Simulation summary

Within r2SCAN, AuNiMn4N2 (P-6m2, No. 187) (remark: doubtful) is found to have a V/N of 11 Å3/atom.
Within PBEsol, CuKTe (P6_3/mmc, No. 194) is found to have a V/N of 28 Å3/atom. In the lab, it shows a volume of 28.57 Å³/atom (diffraction).
Ag3Pd4Ni (Fmmm, No. 69) was studied in EAM (force field), where its V/N equals 15 Å3/atom.
Within PBEsol, LaNi2Pt2Ga6 (Amm2) is found to have a V/N of 16 Å3/atom.